{"formula": "tetragonal Zn2CdSTe2", "sg": "I-4m2, #119", "xc": "Stillinger-Weber (force field)", "cell volume per atom [A^3/atom]": 26.9}
{"formula": "Hf3SnH", "sg": "Pm-3m", "xc": "r²SCAN", "cell volume per atom [A^3/atom]": 17.3}
{"formula": "NiAl3", "sg": "Pmmm", "xc": "r²SCAN", "cell volume per atom [A^3/atom]": 13.7}
{"formula": "Ba4ZnAu", "sg": "P4/mmm", "xc": "vdW-DF3-opt1", "cell volume per atom [A^3/atom]": 40.7}
{"formula": "monoclinic Ga6P3SbAs2", "sg": "Cm, #8", "xc": "PET-MAD-S 1.6 (machine-learned potential)", "cell volume per atom [A^3/atom]": 22.4}
{"formula": "orthorhombic Zn2AsN3", "sg": "Cmc2_1, #36", "xc": "r²SCAN+D4", "cell volume per atom [A^3/atom]": 11.4}
{"formula": "2H-SiC", "case": "-1.5% isotropic strain within the (11-20) plane", "measured": "unstrained SiC (P63mc): volume 10.34 Å³/atom (diffraction)", "xc": "PET-OMAD-S (machine-learned potential)", "cell volume per atom [A^3/atom]": 10.1}
{"formula": "Ti2TaSb", "sg": "P4/mmm", "xc": "TM", "cell volume per atom [A^3/atom]": 17.7}
{"formula": "ScZn2", "sg": "P6/mmm", "xc": "HSE", "cell volume per atom [A^3/atom]": 17.6}
{"formula": "Li2Ta2SeS3", "sg": "P3m1", "case": "+0.75% uniaxial strain along [1-100]", "xc": "GGA-PBEsol", "cell volume per atom [A^3/atom]": 15.9}
{"formula": "half-Heusler CoTiAs", "sg": "F-43m, #216", "case": "under an applied pressure of 16 GPa", "xc": "LDA", "cell volume per atom [A^3/atom]": 12.9}
{"formula": "GaAl2B2N5", "sg": "R3m", "xc": "PET-OMat-S (machine-learned potential)", "cell volume per atom [A^3/atom]": 9.0}
{"formula": "Cd2Mg2SeTe3", "sg": "P3m1", "xc": "r²SCAN", "cell volume per atom [A^3/atom]": 32.7}
{"formula": "monoclinic ZrYBa2O6", "sg": "C2/m, #12", "xc": "HSE", "cell volume per atom [A^3/atom]": 15.8}
{"formula": "triclinic GaLuZnSe2STe", "sg": "P1, #1", "xc": "HSE", "cell volume per atom [A^3/atom]": 27.8}
{"formula": "cubic Cu4AuEr", "sg": "F-43m, #216", "xc": "GGA-PBEsol", "cell volume per atom [A^3/atom]": 14.3}